Simulation summary

Calculations on cubic intermetallic TiMg (Pm-3m, #221) with DFT (PBEsol) yield a volume of 18.4 Å³/atom.
Calculations on wurtzite CdS (P63mc) with r2SCAN+D3(BJ) yield a volume of 25.0 Å³/atom. As measured, it has a volume of 25.12 Å³/atom (diffraction).
Calculations on SiGe (R-3m) with DFT (LDA) yield a harmonic mean of the directional hole effective masses of 0.148 m_0.
Calculations on cubic Ca1 Ge1 O6 Ti2 (Fm-3m, #225) with optB88-vdW yield a calculated direct gap Eg,dir of 2.001 eV.
With PET-OMat-S (machine-learned potential), we obtain for orthorhombic As2 Ga1 In2 P1 (Immm, #71) an enthalpy of formation of 0.01 eV per atom.
Calculations on orthorhombic Ge2 O8 Si1 Zr1 (Pmmm, #47) with rigid-ion Morse (force field) yield a volume of 10.1 Å³/atom.
With r2SCAN+D3(BJ), we obtain for In3AlAs4 (R3m) a calculated direct gap Eg,dir of 0.593 eV.
With DFT (LDA), we obtain for rhombohedral cesium nickel chloride (R-3m, #166) (remark: doubtful) an enthalpy of formation of -1.39 eV per atom.
Calculations on hexagonal intermetallic RhCo (P-6m2, #187) (+0.5% biaxial strain in the (11-20) plane) with rVV10 yield a DOS(EF) of 1.115 states/eV per atom, a Fermi-surface average of vF of 3.579 10⁵ m/s, a spin polarization near the Fermi level of -27.37 %, a largest on-site spin moment of 1.933 μB, an E_strain of 0.701 meV per atom and a direction-averaged in-plane stress σip (positive for tension) of 2.025 GPa.
With DFT (r2SCAN), we obtain for In2Ga3Sb3N8 (Pm) a volume of 15.0 Å³/atom.
Calculations on orthorhombic As1 Ga1 In3 P1 Sb2 (Pmm2, #25) (-2% uniaxial strain along [001]) with DFT (PBEsol) yield a cell parameter a of 4.362 Å, a cell length b of 8.787 Å, a c lattice constant of 6.035 Å, a ρ of 5.481 g/cm3, an average nearest-neighbor distance of 2.574 Å and a shortest bond length from Ga to its first coordination sphere of 2.537 Å.
With PET-OMAD-S+D3(BJ) (machine-learned potential), we obtain for rhombohedral Ga2 Se1 Te1 (R3m, #160) (-2.4% biaxial strain in the (0001) plane) (remark: without LO-TO splitting) a top zone-centre optical mode of 302 cm⁻¹.
Calculations on WPtSe2Te2 (P3m1) with PBE+D3(BJ) yield a mean density of states in a window of roughly ±0.2 eV centred on EF of 0.464 states/eV per atom.
With PET-OMAD-S (machine-learned potential), we obtain for trigonal C2 Ge1 Si3 (P3m1, #156) a volume of 13.0 Å³/atom.
Calculations on trigonal Al1 As1 In2 P2 (P3m1, #156) with DFT (r2SCAN) yield an enthalpy of formation of -0.48 eV per atom.
Calculations on orthorhombic Br2 Ca1 I1 K1 (Pmma, #51) with AM05 (remark: without LO-TO splitting) yield a top zone-centre optical mode of 216 cm⁻¹.
With WC, we obtain for Ge2Sc2S2Te3 (Cm) a calculated band-gap energy of 0.52 eV.
Calculations on NiCuAl6 (P-6m2) with DFT (LDA) yield a volume of 14.4 Å³/atom.
With DFT (PBEsol), we obtain for orthorhombic Hg4 S1 Se1 Te2 (Aem2, #39) (-2.25% biaxial strain in the (001) plane, other dimensions held) an average nearest-neighbor distance of 2.607 Å, a shortest bond length from Te to its first coordination sphere of 2.767 Å and a distance from tellurium to the furthest atom in its first coordination sphere of 2.784 Å.
Calculations on orthorhombic zirconium titanium silicide (ZrTi3Si8) (Pmm2, #25) with DFT (PBEsol) yield a volume of 14.5 Å³/atom.
Calculations on monoclinic zinc rhenium sulfide (ZnReS4) (P2/m, #10) (at 9 GPa) with SevenNet-l3i5 (machine-learned potential) (remark: doubtful: it relaxed to a cell whose proportions differ from the given one's by over 8%) yield a volume of 15.6 Å³/atom.
With PBE+D2, we obtain for Ga7N2P5 (R3m) (remark: doubtful: it includes the strain energy of another functional's geometry) an enthalpy of formation of -0.32 eV per atom.
With DFT (PBEsol), we obtain for orthorhombic zinc gallium aluminum oxide (ZnGaAlO4) (Imma, #74) (-0.5% biaxial strain in the (001) plane) a harmonic mean of the directional hole effective masses of 1.536 m_0, an E_strain of 0.466 meV per atom and a direction-averaged in-plane stress σip (positive for tension) of -1.270 GPa.
Calculations on a two-dimensional crystal of Se1 Te1 Ti1 with DFT (PBE) (remark: doubtful) yield an electron affinity χ of 5.13 eV.
Calculations on Pb3GeSn2 (P3m1) with SCAN yield a mean density of states in a window of roughly ±0.2 eV centred on EF of 0.202 states/eV per atom.
With DFT (PBEsol), we obtain for a two-dimensional crystal of Se1 Te1 V1 an ionisation energy of 5.30 eV.
Calculations on orthorhombic hafnium titanate (Pmn21, #31) (+3% uniaxial strain along [010]) with DFT (PBEsol) yield a distance from hafnium to the furthest atom in its first coordination sphere of 2.064 Å and an average Poisson strain of -1.308 %.
Calculations on monoclinic lead cadmium oxide (PbCdO2) (C2/m, #12) with rev-vdW-DF2 yield a ρ of 9.029 g/cm3, an average nearest-neighbor distance of 2.252 Å, a cell parameter a of 5.027 Å, a cell length b of 4.964 Å, a c lattice constant of 10.38 Å and a β (conventional cell) of 92.73 °.
With WC, we obtain for orthorhombic intermetallic AuAg2In3 (Amm2, #38) a volume of 20.2 Å³/atom.
With DFT (PBEsol), we obtain for trigonal titanium dioxide (P3121, #152) (+2% biaxial strain in the (0001) plane, other dimensions held) an E_strain of 7.035 meV per atom and a direction-averaged in-plane stress σip (positive for tension) of 3.140 GPa.
With DFT (PBEsol), we obtain for hexagonal As2 Bi1 Mg3 P1 (P-6m2, #187) (at 1 GPa) (remark: without LO-TO splitting) a top zone-centre optical mode of 421 cm⁻¹.
Calculations on monoclinic sodium indium chromium oxide (Na2InCrO4) (C2/m, #12) (-0.75% biaxial strain in the (001) plane) with DFT (PBE) yield a volume of 11.6 Å³/atom.